compound  space group  functional  remark  theoretical band gap [eV]  measured
orthorhombic Lu2Sn2O7  #74  G0W0 with spin-orbit coupling  -  4.42  -
tetragonal SrTcO3  #140  r²SCAN  -  1.25  -
cristobalite-type BPO4  I-4  HSE06  -  9.53  -
Li3InSn2  Cmcm  r²SCAN+rVV10  -  0.00  -
hexagonal BaTiO3  #194  HSE06  -  3.36  BaTiO3 (P4mm): band gap 3.1 eV (powder, diffuse reflectance)
Ti2GeO6  P42/mnm  HSE06  -  2.98  -
alpha-Ti  #194  r²SCAN  -  0.00  band gap 0 eV (a metal, no gap)
hexagonal KNbTe2  #194  HSE06  -  1.07  -
orthorhombic KH  #63  HSE06  -  3.84  -
orthorhombic Cs2TlCuVTe4  #19  HSE06  -  1.36  -
Cu2HgTiS4  P-42m  HSE06  -  2.12  -
defect pyrochlore TlTaO3  -  HSE06  -  1.03  -
BeGeSb2  I-42d  HSE06  -  0.52  -
orthorhombic LaAl2N3  #36  HSE06  -  2.77  -
cubic Rb2Pb2O3  #199  HSE06  -  2.57  -
CuAlTe2  I-42d  an optimally tuned hybrid with spin-orbit coupling  -  2.23  band gap 2.06 eV
orthorhombic AgPdO2  #47  SCAN  -  0.00  -
orthorhombic PrPaNi2In  #65  r²SCAN  4f levels left out  0.00  -
triclinic GaGe2SbTe6  #1  HSE06  -  0.82  -
Tl2BeSiS4  C2  HSE06  -  3.13  -
trigonal MoOs3Al2  #164  r²SCAN+rVV10  -  0.00  -
CaY4ReIr2AlH24  R3m  r²SCAN  -  1.66  -
monoclinic ThVN3  #15  HSE06  -  2.82  -
triclinic Cs3AgAl4O8  #2  DD-RSH-CAM with spin-orbit coupling  -  6.61  -